orthorhombic AgCd2InS4 (#31) / r2SCAN+rVV10 / V/N 24.7 Å³ per atom
Ca2NiOs3 (P63/mmc) / r2SCAN / V/N 17.2 Å³ per atom
triclinic Ba13LaAcSn13O42 (#1) / PBEsol / V/N 14.4 Å³ per atom
CaSc3SiAs (P4/nmm) / r2SCAN / V/N 22.1 Å³ per atom
W2Pt2C (R-3m) / r2SCAN / V/N 13.5 Å³ per atom
monoclinic MgPH (#5) / HSE06 / V/N 17.4 Å³ per atom
rhombohedral Li3Ta3O8 (#166) / r2SCAN / V/N 11.2 Å³ per atom
Na2LiAl13Te20 (P1) / r2SCAN / V/N 32.4 Å³ per atom
tetragonal perovskite KNbO3 / HSE06 / V/N 13.0 Å³ per atom; vs observed: volume = 12.98 Å³/atom (diffraction)
Ac2Au (Pnma) / r2SCAN / V/N 35.0 Å³ per atom
TiMoAl2Si2 (F222) / r2SCAN / V/N 14.6 Å³ per atom
In2Si2O7 (C2/m) / r2SCAN / V/N 12.0 Å³ per atom; vs observed: volume = 11.89 Å³/atom (300 K, diffraction)